{"compound": "monoclinic GdIn7TeSe19", "space_group": "No. 4", "method": "r²SCAN+rVV10", "bulk modulus B0 [GPa]": 15}
{"compound": "orthorhombic MnGe7V8O32", "space_group": "No. 42", "method": "r²SCAN+U", "modulus of rigidity [GPa]": 140, "Young's modulus E [GPa]": 356}
{"compound": "triclinic Ag2Ti4O9", "space_group": "No. 2", "method": "GGA-PBEsol", "bulk modulus B0 [GPa]": 77}
{"compound": "tetragonal La3Cu2Sb4", "space_group": "No. 122", "system": "(110) facet", "method": "r²SCAN", "specific surface energy [J/m²]": 0.9}
{"compound": "1T-MnO2", "space_group": "P-3m1", "method": "r²SCAN+rVV10", "magnetization M [Bohr magnetons per atom]": 0.0}
{"compound": "cubic mercury telluride (HgTe)", "space_group": "No. 216", "method": "r²SCAN+rVV10", "density ρ [g/cm3]": 7.84, "cohesive energy of the solid [eV atom⁻¹]": 1.78, "D(EF) [per eV per atom]": 0.005, "expt.": "density = 8.09 g/cm³ (coloradoite, given as specific gravity of mineral), cohesive energy = 295 kJ/mol (heats of formation)"}
{"compound": "InPO4", "space_group": "Pnma", "method": "r²SCAN", "volume [Å³/atom]": 13, "expt.": "InPO4 (Cmcm): volume = 11.75 Å³/atom (diffraction)"}
{"compound": "trigonal K2LaTh5O11N", "space_group": "No. 164", "method": "HSE", "magnetization M [Bohr magnetons per atom]": 0.0}
{"compound": "orthorhombic W4GeSi5", "space_group": "No. 51", "method": "r²SCAN", "volume [Å³/atom]": 14}
{"compound": "monoclinic Ti2PbBi", "space_group": "No. 5", "method": "r²SCAN", "density ρ [g/cm3]": 8.52, "decomposition energy (negative if stable) [meV/atom]": 137, "cohesive energy of the solid [eV atom⁻¹]": 3.69, "D(EF) [per eV per atom]": 0.63}
{"compound": "tetragonal Zr2Ag2Al", "space_group": "No. 127", "system": "(001) facet", "method": "r²SCAN", "specific surface energy [J/m²]": 1.5}
{"compound": "galena (lead sulfide)", "system": "start: r²SCAN", "method": "GW (G0W0@r²SCAN)", "calculated energy gap [eV]": 0.9, "expt.": "band gap = 0.42 eV (NaCl type)"}